When BeI2 (phase not stated) is measured, the formation enthalpy is -192.5 kJ/mol (298.15 K).
Q: What does MACE-MPA-0 (a learned potential that was trained on PBE), at its own relaxed structure and not DFT's give for beta-BeI2?
A: The energy of formation is -0.57 eV/atom.

When MnSi (P213) is measured, the volume is 11.82 Å³/atom (diffraction).
Q: What does vdW-DF-cx give for B20 MnSi in P213?
A: The volume is 11.3 Å³/atom.

Measurements on MgSiP2 (I-42d) find a band gap of 2.34 eV (chalcopyrite, UV-vis-NIR transmittance).
Task: estimate the HSE06 hybrid DFT result for chalcopyrite MgSiP2.
Answer: calculated least direct gap 1.99 eV

In experiments on ReSi (P213), the volume is 13.61 Å³/atom (diffraction).
Task: estimate the r²SCAN+D3 result for B20 ReSi.
Answer: volume 13.4 Å³/atom

Task: estimate the r²SCAN+rVV10 result for layered LiCoO2 in R-3m.
Answer: elastic constant C33 246 GPa, elastic constant C44 72.6 GPa and elastic constant C66 148 GPa

Q: What does vdW-DF-cx give for Mo5Ge3 in P63/mcm?
A: The lattice constant a is 7.388 Å and the lattice constant c is 5.095 Å.

Q: What does LAK give for ZrS3 in P21/m?
A: The volume is 22.2 Å³/atom.

Measurements on GdFeO3 (Pnma) find a band gap of 2.18 eV (powder, UV-vis diffuse reflectance).
Task: estimate the B3LYP result for GdFeO3 in Pnma.
Answer: calculated least direct gap 3.54 eV

Task: estimate the r2SCAN meta-GGA result for jamesonite Pb4FeSb6S14.
Answer: bulk modulus 29 GPa

Q: What does revTPSS give for LaPt in Cmcm?
A: The volume is 24.7 Å³/atom.

Experimentally, AlAs (F-43m) has a = 5.662 Å (sphalerite, 298 K).
Q: What does r²SCAN+rVV10 give for cubic AlAs?
A: The lattice constant a is 5.665 Å.

Measurements on BaZnF4 (Cmc21) find a = 4.191, b = 14.528, c = 5.837 Å (100 K, diffraction, on the paper's own axes).
Q: What does revPBE give for BaZnF4 in Cmc21?
A: The lattice constant a is 4.264 Å, the lattice constant b is 15.263 Å and the lattice constant c is 6.048 Å.

In experiments on CaTa2O6 (phase not stated), the static permittivity is 21.2 (ceramic, sintered at 1600 C).
Q: What does DFT-LDA give for orthorhombic CaTa2O6?
A: The static permittivity is 34.1.

Experiment gives Ni3(BO3)2 (Pnnm) a volume of 9.07 Å³/atom (diffraction).
Q: What does r2SCAN meta-GGA give for Ni3(BO3)2 in Pnnm?
A: The volume is 9.0 Å³/atom.

In the lab, CsDyZnTe3 (Cmcm) shows a = 4.384, b = 16.709, c = 11.619 Å (153 K, diffraction, on the paper's own axes).
Task: estimate the MS2 result for CsDyZnTe3 in Cmcm.
Answer: lattice constant a 4.372 Å, lattice constant b 17.132 Å and lattice constant c 11.573 Å

Experimentally, NbF5 (C2/m) has a volume of 14.72 Å³/atom (diffraction).
Q: What does PET-OMATPES (a learned potential that was trained on r²SCAN), at its own relaxed structure and not DFT's give for NbF5 in C2/m?
A: The volume is 13.9 Å³/atom.

As measured, CuWO4 (P-1) has a = 4.709, b = 5.845, c = 4.884 Å (triclinic cuproscheelite, powder x-ray diffraction, on the paper's own axes).
Q: What does HSE06+D3 give for triclinic CuWO4?
A: The lattice constant a is 4.686 Å, the lattice constant b is 4.843 Å, the lattice constant c is 5.819 Å, the cell angle α is 88.15 degrees, the cell angle β is 82.70 degrees and the cell angle γ is 87.39 degrees.

Experiment gives Fe2P (P-62m) a volume of 10.77 Å³/atom (diffraction).
Q: What does DFT (PBE) give for barringerite (Fe2P)?
A: The volume is 11.1 Å³/atom.

Measurements on AgAuTe4 (P2/c) find a band gap of 0 eV (metallic, no gap).
Q: What does PBE0 give for AgAuTe4 in P2/c?
A: The calculated band gap is 0.74 eV.

Task: estimate the optB88-vdW result for scheelite HfGeO4.
Answer: isotropic shear modulus 96.8 GPa, isotropic Young's modulus 254 GPa, isotropic Poisson's ratio 0.312, elastic constant C11 415 GPa, elastic constant C12 171 GPa and elastic constant C13 136 GPa

Task: estimate the DFT (PBEsol) result for Sc3CrO6 in R-3.
Answer: energy of formation -3.23 eV/atom

In the lab, GdPdBi (F-43m) shows a band gap of 0.07 eV (polycrystal, thermal activation of resistivity above room temperature).
Q: What does HSE06+D3 give for half-Heusler GdPdBi?
A: The calculated least direct gap is 0.85 eV.

Measurements on GeS (Pnma) find an electronic permittivity of 14.8 (along c).
Q: What does DFT (PBEsol) give for alpha-GeS (at the r2SCAN+rVV10 geometry) (remark: on the structure from r²SCAN+rVV10)?
A: The electronic permittivity is 12.4.

As measured, CdCO3 (R-3c) has a bulk modulus of 97 GPa (calcite structure, powder, 300 K, high-pressure energy-dispersive XRD).
Task: estimate the SCAN result for otavite (CdCO3) in R-3c.
Answer: bulk modulus 107 GPa

Q: What does LC-ωPBE give for CeMoO4Cl in Pc (structure from r2SCAN with a Hubbard U correction)?
A: The calculated band gap is 8.56 eV.

Experiment gives Ca (Fm-3m) a C44 of 16.3 GPa (fcc, single crystal, 295 K).
Q: What does optB88-vdW give for fcc Ca?
A: The elastic constant C33 is 22.1 GPa, the elastic constant C44 is 10.5 GPa and the elastic constant C66 is 10.5 GPa.

Task: estimate the revTPSS result for Bi2ZnB2O7 in Pba2.
Answer: energy of formation -1.78 eV/atom

In the lab, GaV4S8 (F-43m) shows a saturation moment per atom of 0.062 μB.
Q: What does HSE06 hybrid DFT give for GaV4S8 in F-43m?
A: The net moment is 0.54 μB/atom.

Q: What does AM05 give for Na2Ti2As2O in I4/mmm?
A: The net moment is 0.00 μB/atom.

In experiments on BaCO3 (Pnma), the volume is 15.19 Å³/atom (diffraction).
Task: estimate the MACE-MPA-0 (a learned potential that was trained on PBE), at its own relaxed structure and not DFT's result for witherite (BaCO3).
Answer: volume 15.9 Å³/atom

Q: What does vdW-DF2 give for Cu3Au-type CrPt3?
A: The energy of formation is -0.23 eV/atom.

Task: estimate the optB86b-vdW result for Na3Sn2ClF6 in R-3c.
Answer: energy of formation -2.50 eV/atom